OFR2 run on antimony selenoiodide (Pnma) (remark: without LO-TO splitting) finished: highest zone-center phonon = 214 cm-1 [experiment: SbSeI (Pnma): highest zone-centre phonon 207 cm⁻¹ (film, Raman)]
revPBE+D3 run on chalcopyrite copper iron sulfide (remark: D3 may have made this false; without LO-TO splitting) finished: highest zone-center phonon = 398 cm-1
rVV10 run on cadmium chloride (R-3m) (remark: without LO-TO splitting) finished: highest zone-center phonon = 223 cm-1
revTPSS run on silver gallium telluride (I-42d) (remark: without LO-TO splitting) finished: highest zone-center phonon = 198 cm-1
HSE06+D3 run on 1T-zirconium disulfide (remark: without LO-TO splitting) finished: highest zone-center phonon = 346 cm-1 [experiment: highest zone-centre phonon 332.7 cm⁻¹ (1T trigonal (phase I), powder, Raman scattering)]
vdW-DF-cx run on zinc-blende GaSb (F-43m) (remark: without LO-TO splitting) finished: highest zone-center phonon = 218 cm-1 [experiment: highest zone-centre phonon 226 cm⁻¹ (by Raman scattering, on a bulk sample)]
PBE run on cubic barium fluoride (remark: without LO-TO splitting) finished: highest zone-center phonon = 230 cm-1 [experiment: highest zone-centre phonon 240.9 cm⁻¹ (fluorite, single crystal, 300 K, Raman spectroscopy)]
revPBE+D3 run on cadmium silicon phosphide chalcopyrite (remark: without LO-TO splitting) finished: highest zone-center phonon = 502 cm-1
r²SCAN+D4 run on naquite (iron monosilicide) (remark: without LO-TO splitting) finished: highest zone-center phonon = 490 cm-1 [experiment: highest zone-centre phonon 454 cm⁻¹ (cubic B20, single crystal, 4 K, far-infrared reflectivity)]
revTPSS run on boron nitride (F-43m) (remark: without LO-TO splitting) finished: highest zone-center phonon = 1024 cm-1 [experiment: highest zone-centre phonon 1055 cm⁻¹ (zinc blende, UV Raman)]
r²SCAN+U, harmonic run on cubic ferroferric oxide (remark: without LO-TO splitting) finished: highest zone-center phonon = 681 cm-1 [experiment: highest zone-centre phonon 668 cm⁻¹ (inverse spinel, A1g Raman mode, Raman spectroscopy)]
rVV10 run on scheelite-type barium tungstate (remark: without LO-TO splitting) finished: highest zone-center phonon = 893 cm-1 [experiment: highest zone-centre phonon 926 cm⁻¹ (scheelite, single crystal, 300 K, Raman scattering)]
r2SCAN run on AlTa4C3 MAX phase (remark: without LO-TO splitting) finished: highest zone-center phonon = 714 cm-1 [experiment: highest zone-centre phonon 685 cm⁻¹ (α, highest Raman-active mode, E1g, Raman spectroscopy)]
B3LYP run on wakefieldite-(Nd) (neodymium vanadate) (remark: without LO-TO splitting) finished: highest zone-center phonon = 898 cm-1 [experiment: highest zone-centre phonon 871 cm⁻¹ (Raman)]
vdW-DF3-opt2 run on rock-salt indium monotelluride (remark: without LO-TO splitting) finished: highest zone-center phonon = 86 cm-1
HSE06 run on rock-salt ytterbium telluride (remark: without LO-TO splitting) finished: highest zone-center phonon = 103 cm-1 [experiment: zone-centre TO phonon 98 cm⁻¹ (IR)]
RPBE run on Nb2CAs MAX phase (P63/mmc) (remark: without LO-TO splitting) finished: highest zone-center phonon = 589 cm-1
rVV10 run on 2H-tungsten diselenide (remark: without LO-TO splitting) finished: highest zone-center phonon = 289 cm-1 [experiment: highest zone-centre phonon 310 cm⁻¹ (resonant Raman scattering)]
rVV10 run on potassium thioantimonate (Cmc2_1) (remark: without LO-TO splitting) finished: highest zone-center phonon = 348 cm-1 [experiment: highest zone-centre phonon 390 cm⁻¹ (powder, Raman)]
PET-OMat, harmonic, on a structure that the potential relaxed and DFT didn't run on berndtite (tin disulfide) (P-3m1) (remark: without LO-TO splitting) finished: highest zone-center phonon = 341 cm-1 [experiment: highest zone-centre phonon 339 cm⁻¹ (single crystal, room-temperature far-infrared reflectivity)]
PBEsol run on spinel ZnFe2O4 (Fd-3m) (remark: without LO-TO splitting) finished: highest zone-center phonon = 693 cm-1 [experiment: highest zone-centre phonon 647 cm⁻¹ (spinel, 300 K, Raman spectroscopy)]
LDA run on rock-salt TmTe (Fm-3m), 4f electrons in the valence (remark: without LO-TO splitting) finished: highest zone-center phonon = 139 cm-1 [experiment: zone-centre TO phonon 115 cm⁻¹ (IR reflectivity)]
r2SCAN run on rock-salt RbCl (Fm-3m) (remark: without LO-TO splitting) finished: highest zone-center phonon = 117 cm-1 [experiment: RbCl (Fm-3m): highest zone-centre phonon 118 cm⁻¹ (film, far-infrared transmission)]
PBEsol run on quicklime (remark: without LO-TO splitting) finished: highest zone-center phonon = 273 cm-1 [experiment: highest zone-centre phonon 295 cm⁻¹ (infrared dielectric response)]
LAK run on Al2W3O12 (Pbcn) (remark: without LO-TO splitting) finished: highest zone-center phonon = 1065 cm-1
HSE06 run on Mn3O4 (I41/amd) (remark: without LO-TO splitting) finished: highest zone-center phonon = 675 cm-1 [experiment: highest zone-centre phonon 660 cm⁻¹ (tetragonal spinel, single crystal, 300 K, Raman scattering)]
HSE06 run on sulvanite VCu3S4 (P-43m) (remark: without LO-TO splitting) finished: highest zone-center phonon = 463 cm-1
RPBE run on gamma-copper(I) bromide (remark: without LO-TO splitting) finished: highest zone-center phonon = 95 cm-1 [experiment: highest zone-centre phonon 135 cm⁻¹ (77 K, inelastic neutron scattering)]
LAK run on fluorite-type strontium fluoride (remark: without LO-TO splitting) finished: highest zone-center phonon = 297 cm-1 [experiment: highest zone-centre phonon 383 cm⁻¹ (fluorite, 300 K)]
HSEsol run on B3 aluminum phosphide (remark: without LO-TO splitting) finished: highest zone-center phonon = 448 cm-1 [experiment: zone-centre TO phonon 54.5 meV (zincblende)]
LAK run on cesium hexaiodostannate (Fm-3m) (remark: without LO-TO splitting) finished: highest zone-center phonon = 153 cm-1
PBE0 run on skutterudite cobalt triarsenide (remark: without LO-TO splitting) finished: highest zone-center phonon = 342 cm-1